DFT results

- Mg3SeS2 (Cmc21), gap: HSE06, wavelength: 589, thickness: 500: r²SCAN calculated Kane energy at the minimum direct band gap 3.95 eV
- strontium calcium copper oxide Sr4Ca11CuO16 (I4/mmm), (001) facet: r²SCAN E_surf 0.63 J m⁻²
- Al5As3Se3 (Cm): r²SCAN+rVV10 net spin moment 0.00 μ_B/atom
- Rh3Zn2Si (Cmmm): r²SCAN net spin moment 0.00 μ_B/atom
- Sc2Te5O13 (P-1): r²SCAN+D4 average volume per atom 14.1 Å³/atom
- YSb3Te6 (P21/m): r²SCAN G 10 GPa, Young modulus 26 GPa
- titanium(III) oxyfluoride(100) surface (P21/c): r²SCAN E_surf 0.77 J m⁻²
- Ba3Bi2Se6 (C2/m): r²SCAN+rVV10 net spin moment 0.00 μ_B/atom
- holmium bismuth telluride HoBiTe3 (R3m), neutral Te vacancy defect (VTe): r²SCAN+rVV10 (remark: 4f moments left out) change in net magnetic moment per vacancy 0.00 Bohr magnetons
- K-Au-Tl compound KAuTl (Pnma): r²SCAN bulk modulus K 27 GPa
- lutetium chromium boride LuCrB4 (Pbam): r²SCAN+rVV10 maximum local magnetic moment 1.49 Bohr magnetons, saturation magnetization 0.00 T, absolute DOS spin polarization at EF 0.00 %, energy by which FM order is favored over the best competing order -188 meV per magnetic atom
- InGaAsP (R3m), Nb substituting for In (NbIn): the study of a defect in HSE06 (with r²SCAN+rVV10's lattice and size correction) donor ionisation energy EC − ED calculated with HSE06 0.31 eV, deepest defect level from the nearest band edge (HSE06) 0.31 eV
- Nb-Ni-Al compound NbNiAl (Amm2): r²SCAN (remark: the magnetic order is undecided) maximum local magnetic moment 0.45 Bohr magnetons, saturation magnetization 0.18 T, absolute DOS spin polarization at EF 0.00 %, energy by which FM order is favored over the best competing order 0.0 meV per magnetic atom
- V2SiO4 (Fd-3m): r²SCAN E_f -2.62 eV per atom
- In4As3P (Pmm2), Zr substituting for In (ZrIn): a hydrogen-like model (on r²SCAN+rVV10's band mass) (remark: a hydrogen-like estimate) donor ionisation energy EC − ED calculated with HSE06 0.00 eV, deepest defect level from the nearest band edge (HSE06) 0.00 eV
- titanium tin oxide Ti2SnO6 (P-31m): HSE06 smallest HSE06 direct gap between the first and second conduction bands near the band edge (up to 5 eV) 1.11 eV
- cubic zirconium nitride: r²SCAN, at 300 K with vibrations r2SCAN volume at 300 K including vibrational effects 12.17 Å³/atom; vs experimental value: volume = 11.99 Å³/atom (diffraction)
- barium strontium molybdenum oxide Ba2SrMoO6 (P21/c): HSE06 calculated bandgap 3.61 eV
- Pd6CuSb (C2/m): r²SCAN G 44 GPa, Young modulus 122 GPa
- GaGeSe (R-3m): r²SCAN+D4, harmonic lowest zone-centre optical mode frequency calculated with r2SCAN (negative if imaginary) 49 1/cm, highest Γ-point phonon frequency without LO-TO splitting (r2SCAN) 308 1/cm, r2SCAN minimum phonon frequency ω_min over cell-doubling modes (< 0 if imaginary) 15 1/cm, r²SCAN minimum phonon frequency (negative if imaginary, otherwise set to 0) 0 1/cm, maximum phonon wavenumber at the r2SCAN level 308 1/cm, mode-averaged phonon frequency ω_avg from the r2SCAN meta-GGA 172 1/cm
- CsCl-type osmium monosilicide: LDA bulk modulus K 323 GPa
- cobalt scandium telluride CoScTe (F-43m): r²SCAN+rVV10 mass density 7.12 g/cc, energy relative to competing phases 141 meV per atom, cohesive energy of the solid 4.67 eV per atom
- zinc tantalum nitride Zn2TaN3 (Cmc21), neutral N vacancy defect (VN), N-rich: r²SCAN defect formation enthalpy ΔHf 3.43 eV
- Cs2NaGdCl6 (Fm-3m): r²SCAN (remark: the magnetic order is undecided) net spin moment 0.70 μ_B/atom
- chalcopyrite Ga2AsP(110) surface (I-42d): r²SCAN+rVV10 ionization potential (IP) 5.36 eV
- Zr8O3N2(22-1) surface (C2/m): r²SCAN vacuum work function 3.47 eV
- Ag3AsSe3 (R3c): r²SCAN+rVV10 net spin moment 0.00 μ_B/atom
- α-silicon nitride (P31c): DD-r²SCANH DD-r2SCANH minimum direct gap minus fundamental gap 0.07 eV
- calcium cadmium telluride CaCd4Te5 (P3m1), (11-21) facet: PBEsol E_surf 0.27 J m⁻²
- Au2CdZn (P4/mmm): r²SCAN lowest antisite pair formation energy 0.42 eV
- Sr16AlGe7O32 (P1): r²SCANh (remark: the magnetic order is undecided) maximum local magnetic moment 0.59 Bohr magnetons, saturation magnetization 0.01 T
- ThCo2Ni3 (Cmmm): r²SCAN mass density 10.47 g/cc, energy relative to competing phases 18 meV per atom, cohesive energy of the solid 5.10 eV per atom, D(EF) 0.80 per eV per atom